First-principles data

Calculations on TiLi5P3 in Imm2, No. 44 with G0W0 with the Bethe-Salpeter equation (from r2SCAN) (remark: estimated for the indirect exciton, with the direct one at 2.27 eV) yield a theoretical optical gap E_opt from G_0W_0 plus the Bethe-Salpeter equation of 1.87 eV.

Calculations on Ag2Sr in Fd-3m, No. 227 with DFT-PBE yield a magnetic moment of 0.0 μB/atom.

Calculations on GaNb5Zr2 in P4/mmm, No. 123 with DFT-PBE yield a volumetric mass density of 7.86 g/cm3, a decomposition energy ΔEd (compound minus competing phases) of 47 meV/atom, a cohesive energy per atom of 6.37 eV/atom and an electronic DOS g(EF) of 1.22 per eV per atom.

Calculations on TaLaRa2O6 in I4/m, No. 87 with DFT-HSE06 yield a theoretical electronic band gap of 5.0 eV.

Calculations on KRb2CsS4 in Pmm2, No. 25 with r2SCAN+rVV10 yield an average volume per atom of 37 A^3/atom.

With DFT-PBE, we obtain for PtRb2As2 in Cmmm, No. 65 a magnetic moment of 0.0 μB/atom.

With DFT-HSE06, we obtain for RhGe3BP4 in P1, No. 1 a theoretical min. direct gap of 1.82 eV.

With r2SCAN+U, we obtain for AgCrF3 in P-1 a theoretical min. direct gap of 0.76 eV.

With DFT-r2SCAN, we obtain for NiBa2Ge3 in P6/mmm, No. 191 a shear modulus μ of 37 GPa and an elastic modulus (E) of 90 GPa.

Calculations on CoZrAs in R3m, No. 160 (wavelength: 633, thickness: 10) with DFT-r2SCAN yield a reflectivity at 633 nm of 48 %, a −ε′/ε″ (633 nm) of 0.00, a CIELAB L* of 76, a CIELAB a* of -1, a CIE b* of 0.00 and a C*ab of 1.

In the lab, NiBr2 (R-3m) shows a volume of 24.21 Å³/atom (diffraction). With r2SCAN+rVV10, we obtain for NiBr2 in R-3m, No. 166 an average volume per atom of 23 A^3/atom.

With DFT-r2SCAN, we obtain for Al4ZnCo2 in C2/m, No. 12 a formation energy of -0.3 eV/atom.